First-principles data

According to r2SCAN+rVV10, Lu5PtTe4 (R-3m) has a net magnetic moment μ of 0.00 μ_B/atom. At the HSE06 level, BeGeN2 (Pmc2_1) shows a ΔH_f of -0.69 eV atom⁻¹. According to r2SCAN, HgZr(AsO4)2 (C2/m) has a ΔH_f of -1.80 eV atom⁻¹. According to r2SCAN+rVV10, Hg5Sn2F12 (P-1) has a volume per atom of 16.6 Å3/atom. At the r2SCAN level, PbMg(CO3)2 (R32) shows a net magnetic moment μ of 0.00 μ_B/atom. At the r2SCAN level, SrCaNb2O6 (Pmc2_1) shows a calculated density of 5.37 g/cc, a cohesive energy per atom of 6.44 eV atom⁻¹ and a N(E_F) of 0.301 per eV per atom. At the r2SCAN level, Sc2Mg2Cd3Zn (P-4m2) shows a phonon-limited resistivity at 300 K along the most conductive direction (r2SCAN) of 11.22 micro-ohm cm, a r2SCAN electrical resistivity anisotropy ratio (max/min) of 1.1, a phonon-limited resistivity at 77 K from the Ziman formula (r2SCAN) of 2.10 micro-ohm cm, a phonon-limited (1/ρ)(dρ/dT) at T = 300 K from r2SCAN of 0.356 % per K, a Drude relaxation time at 300 K of 17.4 fs and a Drude plasma frequency calculated with r2SCAN of 4.85 eV. Measurements on IrSbS (Pca21) find a volume of 18.23 Å³/atom (diffraction). At the r2SCAN level, IrSbS (Pca2_1) shows a volume per atom of 18.7 Å3/atom.